{"formula": "Ba2LiAuAs2", "sg": "P-6m2", "xc": "SevenNet-0 (machine-learned potential)", "elastic constant C44 [GPa]": 17.65, "Poisson's ratio from the Hill-averaged bulk and shear moduli": 0.302, "polycrystalline longitudinal sound velocity [km/s]": 3.291, "S-wave velocity of the polycrystalline material [km/s]": 1.753, "elastic Debye temperature θ_D [K]": 192.2}
{"formula": "Ba2AuO2Br", "sg": "R-3m", "xc": "PBEsol", "remark": "doubtful", "hole effective mass m_h* harmonically averaged over directions [m₀]": 3.941}
{"formula": "tetragonal Cu-Ni compound Cu3Ni", "sg": "I4/mmm, #139", "case": "fixed Cu3Al cell", "xc": "PBEsol", "calculated E_g [eV]": 0.00, "lab value": "unstrained Cu0.75Ni0.25 (alloy, Fm-3m): band gap = 0 eV (metallic, no gap)"}
{"formula": "tetragonal Fr2NbSeBr5", "sg": "I4mm, #107", "xc": "PBEsol", "remark": "doubtful", "hole effective mass m_h* harmonically averaged over directions [m₀]": 1.977}
{"formula": "Ta5W", "sg": "P4/mmm", "xc": "r2SCAN", "electrical resistivity at 300 K [uOhm cm]": 14.4}
{"formula": "trigonal GaAlTeS", "sg": "P3m1, #156", "case": "-1.6% isotropic strain within the (0001) plane", "xc": "rev-vdW-DF2", "strain energy [meV per atom]": 4.293, "mean in-plane stress (negative in compression) [GPa]": -1.664}
{"formula": "rhombohedral KRhF6 (potassium rhodium fluoride)", "sg": "R-3, #148", "xc": "r2SCAN", "unit-cell edge length a [Å]": 7.410, "unit-cell edge length c [Å]": 7.229, "density ρ [g/cc]": 3.709, "avg. NN distance r_NN [Å]": 1.989, "lab value": "a = 7.46 Å (powder XRD)"}
{"formula": "HfTiSn", "sg": "I4mm", "xc": "r2SCAN+SOC", "E_form [eV/atom]": -0.33}
{"formula": "monoclinic InAuI2 (indium gold iodide)", "sg": "C2/m, #12", "case": "+1% strain along [100], no Poisson relaxation", "xc": "B1WC", "calculated E_g [eV]": 1.17}
{"formula": "rhombohedral RbTlI2 (rubidium thallium iodide)", "sg": "R3m, #160", "xc": "PET-MAD-S 1.6 (machine-learned potential)", "remark": "without LO-TO splitting", "ω_max(Γ) [cm^-1]": 80}
{"formula": "hexagonal Ca-Mg compound Ca5Mg", "sg": "P-6m2, #187", "xc": "MS1", "V/N [Å3/atom]": 41.2}
{"formula": "calcium oxide (CaO)", "case": "-1.6% isotropic strain within the (111) plane", "xc": "r2SCAN", "static k value": 13.2, "lab value": "unstrained CaO (Fm-3m): static permittivity = 11.8 (ceramic, at 1 MHz)"}
{"formula": "Sn6Si3Ge", "sg": "R3m", "xc": "PBEsol", "max. Γ phonon freq. (computed cell) [cm^-1]": 353.6, "energy relative to the composition-weighted average of Sn3Ge2 and Sn3Si2 in their R3m forms [meV per atom]": 5.589}
{"formula": "monoclinic Cd5ZnSeS3Te2", "sg": "Cm, #8", "xc": "mTASK", "calculated minimum direct band gap [eV]": 2.009}
{"formula": "half-Heusler ZrNiGe", "xc": "SG4", "remark": "doubtful", "direction-averaged optical dielectric constant": 20.61, "static refractive index n(0) averaged over directions": 4.540}
{"formula": "GeO2", "sg": "Ima2", "case": "+1% uniaxial strain along [100]", "xc": "HSE06", "calculated E_g [eV]": 5.63, "lab value": "unstrained GeO2 (amorphous): optical gap = 5.63 eV"}
{"formula": "antiperovskite Sr3SnO", "sg": "Pm-3m, #221", "xc": "MS0", "E_form [eV/atom]": -1.59}
{"formula": "tetragonal Ta-Nb-Bi compound TaNb2Bi3", "sg": "I41md, #109", "xc": "PBEsol", "E_form [eV/atom]": 0.33}
{"formula": "CdHgSe2", "sg": "P-4m2", "case": "at 8 GPa", "xc": "HSE06", "calculated minimum direct band gap [eV]": 0.804}
{"formula": "monoclinic silver tantalate (AgTaO3)", "sg": "C2/m, #12", "case": "under biaxial strain of +1.6% in the (010) plane, other dimensions fixed", "xc": "r2SCAN", "calculated E_g [eV]": 2.15}
{"formula": "ilmenite nickel titanate", "case": "+4.5% strain along [1-100], no Poisson relaxation", "xc": "HSE06", "remark": "not the ground state", "highest spin magnetic moment among all atomic sites [μB]": 1.751, "strain energy [meV per atom]": 21.26, "longitudinal stress in uniaxial tension (+) or compression (−) [GPa]": 14.51, "lab value": "unstrained NiTiO3 (R-3): ordered moment = 2.3 μB (for Ni, neutron diffraction)"}
{"formula": "β-Cr2N", "sg": "P-31m", "xc": "HSE06", "remark": "without LO-TO splitting", "ω_max(Γ) [cm^-1]": 683}
{"formula": "trigonal BaRuFeO6 (barium ruthenium iron oxide)", "sg": "P312, #149", "xc": "r2SCAN", "remark": "doubtful", "E_form [eV/atom]": -1.67}
{"formula": "ZrTiC", "sg": "P-62m", "xc": "SCAN+rVV10", "V/N [Å3/atom]": 13.2}
{"formula": "orthorhombic Al4P2AsSb", "sg": "Amm2, #38", "case": "under biaxial strain of +1.5% in the (001) plane, other dimensions fixed", "xc": "r2SCAN", "calculated minimum direct band gap [eV]": 1.008}
{"formula": "hexagonal MgBe3Se4 (magnesium beryllium selenide)", "sg": "P63mc, #186", "xc": "mBEEF", "remark": "doubtful: it includes the strain energy of another functional's geometry", "energy relative to the composition-weighted average of MgSe and BeSe in their P63mc forms [meV per atom]": 56.53}
{"formula": "Ti3Ga5", "sg": "Pmmm", "xc": "r2SCAN", "V/N [Å3/atom]": 15.4}
{"formula": "Cu3AsS4", "sg": "P-43m", "xc": "r2SCAN+D4", "E_form [eV/atom]": -0.33, "lab value": "Cu3AsS4 (phase not stated): formation enthalpy = -172.2 kJ/mol (298 K, EMF)"}
{"formula": "monoclinic Ba3SrGe2Se8", "sg": "Pm, #6", "xc": "SG4", "V/N [Å3/atom]": 29.3}
{"formula": "SrTl2P2", "sg": "C2/m", "xc": "HSE06", "V/N [Å3/atom]": 27.6}
{"formula": "rhombohedral ordered Cd0.6Zn0.4Te", "sg": "R3m, #160", "xc": "r2SCAN+rVV10", "calculated E_g [eV]": 1.22, "lab value": "Cd0.6Zn0.4Te (alloy, F-43m): band gap = 1.84 eV (film, 4.5 K, exciton photoluminescence plus binding energy)"}
{"formula": "BeAg2TiS4", "sg": "I-42m", "xc": "LDA", "remark": "doubtful", "static k value": 12.7}